First-principles data

We ran MACE-MPA-0 (machine-learned potential) on TiVO4 (space group Cmmm) (-1% uniaxial strain along [010]) and found that its cell volume per atom is 10.5 Å³ per atom.
When titanium platinum nickel silicide (Ti<sub>4</sub>PtNi<sub>3</sub>Si<sub>4</sub>) (space group Pm) (-1.2% (001) biaxial strain) is calculated with r2SCAN, the cell volume per atom is 13.2 Å³ per atom.
When hcp Cu (space group P63/mmc) (-0.8% biaxial strain in the (0001) plane) is calculated with PBE+D3(BJ), the cell volume per atom is 11.2 Å³ per atom. As measured, unstrained Cu (Fm-3m) has a volume of 11.58 Å³/atom (diffraction).
When Ga4PAs2Sb (space group R3m) is calculated with PET-MAD-S 1.6 (machine-learned potential), the cell volume per atom is 23.6 Å³ per atom.
We ran PBEsol on Si5C (space group I-4m2) and found that its cell volume per atom is 16.3 Å³ per atom.
We ran SevenNet-l3i5+D3(BJ) (machine-learned potential) on lead zirconium titanium oxide (Pb<sub>3</sub>ZrTi<sub>2</sub>O<sub>9</sub>) (space group Cmmm) and found that its cell volume per atom is 13.1 Å³ per atom.
When rock-salt HfN (space group Fm-3m) (+1.2% (001) biaxial strain) is calculated with PET-OMat-S (machine-learned potential), the cell volume per atom is 11.9 Å³ per atom. Experiment gives unstrained HfN (Fm-3m) a volume of 11.53 Å³/atom (diffraction).
We ran PBE on Sn2GeSi (space group P-4m2) and found that its cell volume per atom is 28.9 Å³ per atom.
When the Mn-Ag-Al compound MnAgAl<sub>2</sub> (space group P4/mmm) is calculated with PBE, the cell volume per atom is 14.8 Å³ per atom.
When Cd<sub>2</sub>SnSe<sub>2</sub>Te (space group Imm2) is calculated with PET-MAD-S 1.6 (machine-learned potential), the cell volume per atom is 26.0 Å³ per atom.
When Rb2PdF6 (space group Fm-3m) (-1% biaxial strain in the (001) plane) is calculated with SevenNet-l3i5 (machine-learned potential), the cell volume per atom is 18.5 Å³ per atom. In the lab, unstrained Rb2PdF6 (Fm-3m) shows a volume of 17.48 Å³/atom (diffraction).
We ran LDA on InB<sub>3</sub>N<sub>2</sub>P<sub>2</sub> (space group P3m1) and found that its cell volume per atom is 10.9 Å³ per atom.
When cesium platinum selenide (CsPt<sub>2</sub>Se<sub>3</sub>) (space group R-3m) is calculated with BLYP, the cell volume per atom is 31.1 Å³ per atom.
We ran PET-MAD-S 1.6 (machine-learned potential) on the Ag-Cu-Sn compound AgCu<sub>5</sub>Sn<sub>2</sub> (space group Pm) (-2% (010) biaxial strain) and found that its cell volume per atom is 14.6 Å³ per atom.
When titanium zinc tin nitride (Ti<sub>4</sub>ZnSnN<sub>2</sub>) (space group P-6m2) is calculated with LDA, the cell volume per atom is 13.0 Å³ per atom.
When AlB5N6 (space group P-62m) is calculated with rVV10, the cell volume per atom is 9.8 Å³ per atom.
When GeSi<sub>2</sub>O<sub>6</sub> (space group C222) is calculated with optB88-vdW, the cell volume per atom is 14.7 Å³ per atom.
When Nb<sub>4</sub>CN<sub>3</sub> (space group Pmm2) is calculated with PET-MAD-S 1.6 (machine-learned potential), the cell volume per atom is 10.9 Å³ per atom.
When BNO<sub>4</sub> (space group I-4) is calculated with PBEsol, the cell volume per atom is 8.1 Å³ per atom.
We ran rev-vdW-DF2 on Mo<sub>3</sub>VS<sub>7</sub>Se (space group P3m1) (-0.5% (0001) biaxial strain) and found that its cell volume per atom is 17.8 Å³ per atom.
We ran PBEsol on Zr<sub>2</sub>TiSiO<sub>8</sub> (space group I-4m2) and found that its cell volume per atom is 11.6 Å³ per atom.
We ran PBE on tantalum vanadium carbide (Ta<sub>4</sub>V<sub>3</sub>C<sub>7</sub>) (space group R-3m) and found that its cell volume per atom is 10.3 Å³ per atom.
When Al4P2AsSb (space group Pmm2) (+2% uniaxial strain along [010]) is calculated with SevenNet-l3i5 (machine-learned potential), the cell volume per atom is 23.8 Å³ per atom.
We ran RPBE on rock-salt LiCl and found that its cell volume per atom is 18.3 Å³ per atom. In experiments on it, the volume is 17.00 Å³/atom (diffraction).